formula	symmetry	system	functional	volume [Å^3/atom]	observed
SnGe4S3Te2	R3m, rhombohedral	-3% [1-100] uniaxial strain	rev-vdW-DF2	23.9	-
BaNiS2	P4/nmm	+1% uniaxial strain along [110]	PET-MAD-S 1.6 (machine-learned potential)	21.7	unstrained BaNiS2 (P4/nmm): volume 21.82 Å³/atom (diffraction)
BeCd3O4	I-42m, tetragonal	-	PET-OMat-S (machine-learned potential)	13.7	-
Ca2AlTaO6	I4/m, tetragonal	-3% [100] uniaxial strain	DFT (LDA)	10.6	-
HfSc	Cmmm, orthorhombic	-	DFT-PBE	23.2	-
AgInBr2	P-3m1	+3% biaxial strain in the (0001) plane	MACE-MPA-0 (machine-learned potential)	31.4	-
delta-AuSn	P63/mmc, hexagonal	-	RPBE	24.6	volume 22.35 Å³/atom (diffraction)
SnGe2SiO8	Pmmm, orthorhombic	biaxial ε∥ = +0.75%, (001) plane	MACE-MPA-0 (machine-learned potential)	10.2	-
lonsdaleite elemental silicon	-	-	DFT-r2SCAN	20.2	Si (Fd-3m): volume 20.02 Å³/atom (diffraction)
zirconium(IV) iodide	C2/c, monoclinic	biaxial ε∥ = -2.25%, (001) plane	PET-OMAD-S+D3(BJ) (machine-learned potential)	33.7	-
PbTiO3	P4mm	+1.2% biaxial strain in the (100) plane	DFT (LDA)	12.2	unstrained PbTiO3 (P4mm): volume 12.66 Å³/atom (90 K, diffraction)
NaLiNb2O6	R3, rhombohedral	-	DFT (LDA)	11.0	-